Simulation summary

tetragonal ZrCuGe2 in No. 129 / BLYP / formation energy -0.34 eV atom⁻¹
rhombohedral CaReF6 in No. 148, (11-20) biaxial strain, ε = +1% / hybrid DFT (HSE06) / largest atomic spin magnetic moment 1.810 Bohr magnetons / ΔE vs. the undeformed cell 0.044 meV/atom / average of the two in-plane principal stresses (tension taken as positive) 0.632 GPa
rocksalt MgSe / OFR2 / calculated bandgap energy 2.12 eV [measured: MgSe (zinc blende, F-43m): band gap = 4.05 eV (300 K)]
Hf3Co6AlIn2 in Immm / DFT (r2SCAN) / electronic DOS in a window of about ±0.4 eV centered on the Fermi energy 0.519 states/eV per atom / spin polarization around the Fermi energy 18.87 % / maximum phonon frequency at Γ (simulation cell) 307.7 1/cm / largest atomic spin magnetic moment 0.845 Bohr magnetons / mixing energy relative to HfCo2Al and HfCo2In in the Fm-3m structure 4.423 meV/atom
trigonal Ba3P2 in No. 164 / DFT (r2SCAN) / formation energy -1.21 eV atom⁻¹ [measured: Ba3P2 (phase not stated): formation enthalpy = -118 kcal/mol (298 K)]
Zn3HgSe4 in P-43m / DFT (r2SCAN) / V/N 24.3 Å³ per atom
ScFe4Au in F-43m / PBEsol+DMFT / largest long-lived d-shell local moment in the paramagnetic state 1.767 Bohr magnetons / largest instantaneous d-shell moment m_inst 2.349 Bohr magnetons / mass enhancement m*/m 4.212
Ba2ZnO3 in Immm / DFT (r2SCAN) / V/N 17.0 Å³ per atom [measured: Ba2ZnO3 (C2/c): volume = 17.36 Å³/atom (diffraction)]
orthorhombic Be4SO3 in No. 38, (001) biaxial strain, ε = +1% / DFT (r2SCAN) / ΔE vs. the undeformed cell 1.880 meV/atom / average of the two in-plane principal stresses (tension taken as positive) 3.326 GPa
hexagonal HfTaNb4N6 in No. 187 / GAM / V/N 10.9 Å³ per atom
orthorhombic CdPb4S2Se3 in No. 44, with the lattice vectors of CdHg4S2Se3 / HSE12s+SOC (remark: doubtful: the gap is so narrow that the bands may be crossed or inverted) / calculated bandgap energy 0.08 eV
monoclinic Ni3Ag in No. 12 / EAM (force field) / V/N 12.8 Å³ per atom
tetragonal In3GaSb4 in No. 115 / DFT (LDA) / V/N 32.2 Å³ per atom
rutile SnO2, strained +1.5% in shear between [100] and [001] / DD-r2SCANH / calculated bandgap energy 3.70 eV [measured: unstrained SnO2 (rutile, P42/mnm): band gap = 3.8 eV (powder, UV-vis-NIR diffuse reflectance)]
rhombohedral BiCrO3 in No. 167 / DFT-PBEsol (remark: not the ground state) / calculated bandgap energy 0.31 eV [measured: BiCrO3 (monoclinic distorted perovskite, C2/c): band gap = 1.4 eV (powder, soft X-ray emission and absorption)]
monoclinic Zn2CdHgS3Se in No. 6, (001) biaxial strain, ε = +1.2% / evGW0@r2SCAN / calculated lowest direct bandgap 1.607 eV
monoclinic NaNiO2 in No. 14 / r2SCAN+rVV10 / calculated bandgap energy 0.25 eV
monoclinic K2WO2F4 in No. 12 / PET-MAD-S 1.6 (machine-learned potential) / θD^el 247.9 K
cooperite (PtS), (110) biaxial strain, ε = -1.6% / hybrid DFT (HSE06) / εzz (z normal to the (110) plane) 2.629 %
orthorhombic BaSr3SbBr5 in No. 44, (010) biaxial strain, ε = -2.4% / BEEF-vdW / calculated lowest direct bandgap 1.368 eV
Ba2AgO4 in I4/mmm / DFT (r2SCAN) / basal-plane resistivity due to electron-phonon scattering at 300 K 18.71 micro-ohm cm / λ 0.237 / conduction-electron mean free path at 300 K 12.10 nm
rhombohedral LuLiSTe in No. 166 / PET-OMat-S (machine-learned potential) / bulk elastic modulus 47 GPa
trigonal InAl2N3 in No. 156, uniaxial [0001] strain of +1.5% / GLLB-SC / calculated lowest direct bandgap 2.160 eV
rhombohedral In4AlAsP4 in No. 160 / SOGGA / calculated lowest direct bandgap 0.546 eV